HSE06 run on Ruddlesden–Popper Sr3Ti2O7 in I4/mmm finished: computed least direct gap = 3.76 eV, computed band gap with spin-orbit coupling = 3.47 eV, density = 5.08 g/cm³, energy above competing phases = -2 meV/atom [experimental value: band gap 3.44 eV (powder, 295 K, diffuse reflectance)]
HSE06 run on orthorhombic CdBeTe2 in Pmc21, orthorhombic finished: computed least direct gap = 2.46 eV
HSE06 run on trigonal MgCdSeS in P3m1, trigonal finished: computed least direct gap = 2.42 eV, computed band gap with spin-orbit coupling = 2.29 eV
HSE06 run on orthorhombic germanium(II) fluoride in P212121, orthorhombic finished: computed least direct gap = 5.56 eV, computed band gap with spin-orbit coupling = 5.15 eV